{"compound": "thallium indium ditelluride", "space_group": "I-4m2", "method": "PBEsol", "remark": "without LO-TO splitting", "highest optical phonon frequency at Γ [cm⁻¹]": 174}
{"compound": "Hg₃CdS₄", "space_group": "R3m", "system": "at 0.5 GPa", "method": "PET-MAD-S 1.6 (machine-learned potential)", "remark": "without LO-TO splitting", "highest optical phonon frequency at Γ [cm⁻¹]": 289}
{"compound": "hexagonal lithium peroxide", "space_group": "P6₃/mmc", "system": "-1% strain applied along the [11-20] axis", "method": "PBEsol", "remark": "without LO-TO splitting", "highest optical phonon frequency at Γ [cm⁻¹]": 829, "measured": "unstrained LiO (P63/mmc): highest zone-centre phonon 790 cm⁻¹ (powder, Raman)"}
{"compound": "AlGa₄BN₆", "space_group": "R3", "method": "r2SCAN+D4", "remark": "without LO-TO splitting", "highest optical phonon frequency at Γ [cm⁻¹]": 811}